compound, space group, system, experimental value, theory, remark, result
trigonal RuScSn2, P-3m1, -, -, DFT-r2SCAN, -, formation energy per atom -0.2 eV atom⁻¹
Mg2Ga2O5, P2, -, -, DFT-r2SCAN, -, D_calc 4.96 g/cm³; E_hull (compound itself excluded from the hull) 41 meV/atom; cohesive energy 5.07 eV atom⁻¹
tetragonal BiIn, P42/mnm, -, -, derived from ABINIT (r²SCAN) and from the RPA on formation and cohesion (on r²SCAN's orbitals), -, formation energy difference (RPA − DFT) 0.10 eV atom⁻¹
triclinic B2CoMgO5, P-1, -, -, r²SCAN+U, -, net spin moment 0.0 μ_B/atom
orthorhombic F6SrTe, P212121, -, -, DFT-r2SCAN, -, net spin moment 0.0 μ_B/atom
hexagonal AlFeIn2O6, P-6m2, (0001)-oriented surface, -, r²SCAN+U, -, surface energy γ 1.5 J/m2
cubic N4Ta3, I-43d, (111)-oriented surface, -, DFT-r2SCAN, perhaps lowered by a distortion, surface energy γ 0.3 J/m2
Co3Cu5, R-3m, -, -, DFT-r2SCAN, -, incompressibility 176 GPa
tetragonal Cu2Mn4NNi2, I4/mmm, -, -, DFT-r2SCAN, -, incompressibility 139 GPa
monoclinic MnN5Zr3, Cm, -, -, DFT-r2SCAN, -, D_calc 5.95 g/cm³; E_hull (compound itself excluded from the hull) 152 meV/atom; cohesive energy 6.30 eV atom⁻¹; DOS at E_F 0.14 per eV per atom
monoclinic BiNbO4, P21, -, BiNbO4 (P-1): volume = 13.55 Å³/atom (diffraction), SCAN, -, atomic volume 19 Å³/atom
tetragonal CoRh2Zr, P4/mmm, -, -, DFT-r2SCAN, -, shear modulus 89 GPa; Young's modulus of elasticity 231 GPa